Calculated properties

compound	symmetry	system	method	remark	result	experimental value
NaLuS2	R-3m	(11-20) surface, 3.8 Å film	LDA	-	specific surface energy 0.8 J/m^2	-
IrPt	-	(010) film, about 8 Å thick, with Ni for the outermost Ir	LDA (VWN)	-	magnetization M 0.0 μB per atom	-
(100)-oriented MnFePdNi surface	Ama2	6.5 Å film	PBE	-	average distance from each atom to its closest neighbor 2.523 Å; film thickness t from the outermost nuclear positions 4.580 Å; shortest interatomic contact 2.424 Å	-
Al₂O₃	-	thin (0001)-oriented layer, about 11 Å thick, with In for the outermost Al	PBE	-	IP 4.5 eV	-
double perovskite Ba₂LiReO₆	-	-	PBEsol	doubtful	orientationally averaged effective hole mass (harmonic average) 2.379 m0	-
RhIrO₄	Pmn2₁	nitrogen at the oxygen position (NO) (next to 3 Rh), 6.25% N	PBE	-	near-Fermi-level density of states (DOS, window half-width ≈ 0.4 eV) 0.476 states/eV per atom	-
B1 CdS	-	phosphorus at the sulfur position (PS), 1 in 16	LAK	doubtful: it includes the strain energy of another functional's geometry	substitution energy 2.9 eV	-
MgPbO₂	P4mm	ultrathin sheet, 1 layer	r2SCAN+rVV10	doubtful	electron affinity χ 1.9 eV	-
(100)-oriented O'3-NaNiO₂ surface	-	10.1 Å film	r2SCAN	-	IP 5.8 eV	-
Y₂TaNbO₈	P2	-	r2SCAN	-	formation energy per atom -3.6 eV/atom	-
(100)-oriented ordered CdSe₀.₅S₀.₅ surface	Pmn2₁	4.3 Å film	PBE	-	specific surface energy 0.2 J/m^2	-
Ge₂SiN₄	Pm	oxygen at the nitrogen position (ON) (site 1 of 8), 1 in 16	LDA	-	substitution energy -0.3 eV	-
AgCuAl₂O₄	P6̄m2	neutral oxygen self-interstitial (Oᵢ), 32-atom cell, from the pure elements	SevenNet-0 (machine-learned potential)	-	E_form 0.7 eV	-
(110)-oriented InN surface	F4̄3m	5.3 Å film	optB88-vdW	-	IP 5.3 eV	-
(110)-oriented SiO₂ surface	I4̄	18.8 Å film	PBE	-	IP 8.1 eV	SiO2 (amorphous): ionisation energy = 9.4 eV
Li₁₁Mg	P6̄m2	-	PBEsol	-	near-Fermi-level density of states (DOS, window half-width ≈ 0.4 eV) 0.448 states/eV per atom	-
As₂Te₃	C2/m	ultrathin sheet, 2 layers	HSE06	-	calculated energy band gap 0.8 eV	bulk As2Te3 (C2/m): band gap = 1.0 eV (298 K)
CuAu-I ordered In₀.₅Ga₀.₅As	P4̄m2	-	HSE06	-	calculated energy band gap 0.7 eV	In0.5Ga0.5As (alloy): band gap = 0.8 eV (polycrystal, 100 K, direct, n = 5e16 to 2.5e18 cm-3, photoconductivity)
Zr₂IrAuSn₂	R3m	neutral tin vacancy defect (VSn) (10-fold site), 24-atom cell, from the pure elements	PBE	doubtful: it includes the strain energy of another functional's geometry	E_form 4.1 eV	-
(110)-oriented NaAgO surface	F4̄3m	3.9 Å film	MACE-MPA-0 (machine-learned potential)	-	specific surface energy 0.3 J/m^2	-
K2MnS2	Ibam	-	r2SCAN	not the ground state	maximum site-projected spin moment 4.205 μ_B	ordered moment = 2.279 μB (orthorhombic K2MnS2 type, single crystal, for Mn, 4 K, single-crystal neutron diffraction)
GeSi5	P-1	As substituting for Ge, 1 in 4	SCAN	doubtful: it includes the strain energy of another functional's geometry	substitution energy 0.4 eV	-
(110)-oriented B2 KCl surface	Pm3̄m	8.1 Å film	PBE+D4	-	IP 5.4 eV	KCl (Fm-3m): ionisation energy = 8.72 eV (photoelectric threshold)
Na₂Ag₄S₃	C2/m	-	PET-OMAD-S (machine-learned potential)	-	Debye temperature (elastic) 190.6 K	-
YScInN₃	P3m1	lanthanum at the yttrium position (LaY) (site 1 of 2), 1 in 6	r2SCANh	doubtful: the step to a band edge, which was taken from another method's bands, may not hold here	calculated largest eigenvalue gap in the neighborhood of the Fermi level 1.968 eV; calculated E_gap (HOMO-LUMO) 1.968 eV	-
(112̄0)-oriented ordered Cd₀.₅Zn₀.₅Se surface	R3m	16.8 Å film	PBE	-	electron affinity χ 4.5 eV	-
Al3In	R-3m	under -1.5% of biaxial strain in the (111) plane	PBE	-	length of lattice vector a 5.923 Å; lattice parameter c 7.593 Å	-
Hf₂ZrCN₂	I4mm	titanium at the hafnium position (TiHf) (next to 1 C and 5 N), 10% Ti	optB88-vdW	-	near-Fermi-level density of states (DOS, window half-width ≈ 0.4 eV) 0.254 states/eV per atom	-
FeSe	P63mc	(10-10) surface, 13.5 Å film	LDA	not the ground state	WF 5.2 eV	FeSe (P4/nmm): work function = 5.05 eV (on the (001) face, by laser photoemission, on a cleaved crystal)
Fe2As	P4/nmm	(100) surface, 8.9 Å film	PBEsol	doubtful	spin polarization around the Fermi energy -30.49 %	-
Ag4Br3Cl	Pm-3m	-	PET-OMAD-S (machine-learned potential)	-	bulk elastic modulus 51 GPa	-
V₂AlGaO₆	R3	-	PBEsol	-	magnetization M 0.4 μB per atom	-